When C8H7NO2 in P21 (P = 0.5 GPa) is calculated with r2SCAN+D3(BJ), the mean atomic volume is 8.9 Å³/atom. Measurements on C8H7NO2 (P21) at ambient pressure find a volume of 9.86 Å³/atom (110 K, diffraction).